First-principles data

1. 2H-WSe2 (space group P63/mmc), at 300 K: r²SCAN+rVV10 lattice contribution to the thermal conductivity 39 W/(m K), κ_L (isotopically pure) 42 W/(m K), lattice contribution to the thermal conductivity with 100 nm grains 16 W/(m K), phononic thermal diffusivity 21 mm²/s, isochoric heat capacity Cv 1.86 MJ/(m³ K), heat-capacity-weighted phonon–phonon linewidth in per cent of frequency 0.21; vs measured: thermal conductivity 2.45 W/(m K) (along c, 295 K, time-domain thermoreflectance)
2. calcium ferrite-type CaAl2O4, evaluated at temperature T = 600 K: r²SCAN phonon frequency at 50% of cumulative κ_lat (grain size 100 nm) 186 cm-1, phonon frequency at 90% of cumulative κ_lat (grain size 100 nm) 389 cm-1